## Zr2Ni2GaSb (No. 122)
DFT (r2SCAN) results
volume: 18.0 Å³/atom

## Tl3GeF7 (No. 8)
r2SCAN+rVV10 results
volume: 17.9 Å³/atom

## TbPuPBr2 (No. 156)
r2SCAN+rVV10 results
volume: 27.6 Å³/atom

## TiPdBi (I4/mmm)
DFT (r2SCAN) results
volume: 20.2 Å³/atom

## Pb2MgSnCl8 (P2/m)
r2SCAN+rVV10 results
volume: 28.4 Å³/atom

## BiCdO2F (No. 11)
r2SCAN+rVV10 results
volume: 15.8 Å³/atom

## BiIrTe (P21/c)
r2SCAN+rVV10 results
volume: 24.3 Å³/atom

## KTlBeBr4 (P21/m)
r2SCAN+rVV10 results
volume: 29.6 Å³/atom

## Ac2BiN (P4/nmm)
r2SCAN+rVV10 results
volume: 30.6 Å³/atom

## ScNbSn (No. 129)
DFT (r2SCAN) results
volume: 21.7 Å³/atom

## Bi6FeP2O14F2 (C2/c)
r2SCAN+U results
volume: 15.0 Å³/atom

## FrAs4O6Br (No. 191)
r2SCAN+rVV10 results
volume: 19.4 Å³/atom

## NbFe3 (R-3m)
DFT (r2SCAN) results
volume: 13.3 Å³/atom

## Ni5Ge2 (No. 15)
DFT (r2SCAN) results
volume: 11.4 Å³/atom

## Li3Y3HfS8 (R-3m)
DFT (r2SCAN) results
volume: 21.3 Å³/atom

## LaPt3Sb (No. 107)
DFT (r2SCAN) results
volume: 21.0 Å³/atom

## Li2MnAsO6 (No. 5)
r2SCAN+U results
volume: 9.8 Å³/atom

## Sc3Ru3SiSb2 (No. 189)
DFT (r2SCAN) results
volume: 17.6 Å³/atom

## CsRbCd2Sb2 (P-3m1)
r2SCAN+rVV10 results
volume: 38.0 Å³/atom

## NiPdGa (Cm)
DFT (r2SCAN) results
volume: 13.1 Å³/atom

## NaFe2Mo2O8(OH)·H2O (No. 8)
r2SCAN+U results
volume: 11.6 Å³/atom

## RbKTiCl6 (P312)
r2SCAN+rVV10 results
volume: 32.0 Å³/atom

## CdIn2CrCl6 (I4/m)
r2SCAN+U+rVV10 results
volume: 25.4 Å³/atom

## K3FeAs2 (Ibam)
r2SCAN+rVV10 results
volume: 29.6 Å³/atom

## CsKCd2BiSb (No. 156)
r2SCAN+rVV10 results
volume: 37.5 Å³/atom

## skutterudite cobalt triarsenide
DFT (r2SCAN) results
volume: 17.2 Å³/atom
expt.: volume 17.20 Å³/atom (diffraction)

## Li2PtAl2 (R-3m)
DFT (r2SCAN) results
volume: 14.3 Å³/atom

## Li8Cu5O10 (No. 8)
DFT (r2SCAN) results
volume: 9.7 Å³/atom

## Am2Se2S (No. 63)
r2SCAN+rVV10 results
volume: 25.6 Å³/atom

## YRhIr2Ga4 (No. 166)
DFT (r2SCAN) results
volume: 16.3 Å³/atom

## CuFeCrTe4 (No. 91)
DFT (r2SCAN) results
volume: 24.6 Å³/atom

## Mn5Si4O14 (No. 2)
r2SCAN+U results
volume: 12.7 Å³/atom